Calculated properties

| Crystal | Symmetry | System | lab value | Theory | Remark | Result |
|---|---|---|---|---|---|---|
| MgCd2ZnSe4 (magnesium cadmium zinc selenide) | No. 38 | - | - | r2SCAN | without LO-TO splitting | top zone-centre optical mode 293 1/cm |
| La2Ag2O5 (lanthanum silver oxide) | No. 12 | -1.5% biaxial strain in the (100) plane | - | HSE06 | - | calculated energy gap 0.00 eV |
| KNaPb2Br6 (potassium sodium lead bromide) | No. 146 | - | - | PET-OMat-S (machine-learned potential) | - | cell volume per atom 37.4 Å3/atom |
| LiCu3TiTe4 (lithium copper titanium telluride) | No. 215 | +4.5% biaxial strain in the (111) plane, other dimensions held | - | PBEsol | - | energy difference ΔE with respect to the unstrained lattice 27.00 meV atom⁻¹; average in-plane normal stress (+ tensile, − compressive) 3.614 GPa |
| Ga3AlPBi3 | Pmm2 | - | - | LDA | doubtful: it includes the strain energy of another functional's geometry | E_form -0.03 eV atom⁻¹ |
| wolframite-type nickel(II) molybdate | - | +1% biaxial strain in the (010) plane | unstrained NiMoO4 (C2/m): ordered moment 1.45 μB (for Ni, 1.5 K, neutron powder diffraction) | r2SCAN+rVV10 | not the ground state | maximum site-projected spin moment 1.675 μ_B |
| RbRhTe2 (rubidium rhodium telluride) | No. 164 | - | - | TASK | - | electron effective mass m* 0.34 m_e |
| Cs2Hg3Ti2S8 (cesium mercury titanium sulfide) | No. 2 | - | - | MACE-MPA-0 (machine-learned potential) | - | bulk elastic modulus 10 GPa |
| TaNb5S6 (tantalum niobium sulfide) | No. 162 | +2% biaxial strain in the (0001) plane | - | PBEsol | - | cell volume per atom 15.5 Å3/atom |
| RbTaF3 (rubidium tantalum fluoride) | No. 221 | -1.5% biaxial strain in the (001) plane | - | r2SCAN+SOC | - | cell volume per atom 15.8 Å3/atom |
| HgAlSCl | No. 156 | - | - | PET-MAD-S 1.6+D3(BJ) (machine-learned potential) | without LO-TO splitting | top zone-centre optical mode 600 1/cm |
| Ti-Rh-Sn compound TiRh2Sn | No. 69 | - | - | r2SCAN | - | near-Fermi-level density of states (DOS, window half-width ≈ 0.4 eV) 0.552 states/eV per atom |
| InAlN2 (indium aluminum nitride) | No. 156 | -0.8% uniaxial strain along [1-100] | - | r2SCAN | - | mean strain normal to the load axis 0.209 % |
| SnSi4C5 | No. 44 | - | - | GFN1-xTB (tight binding) | - | calculated energy gap 1.81 eV |
| Ag-Y compound Ag5Y | No. 123 | - | - | PBEsol | without LO-TO splitting | top zone-centre optical mode 158 1/cm |
| Zr-Au-Zn-Al compound Zr2Au4ZnAl | No. 164 | - | - | PBEsol | - | bulk elastic modulus 151 GPa |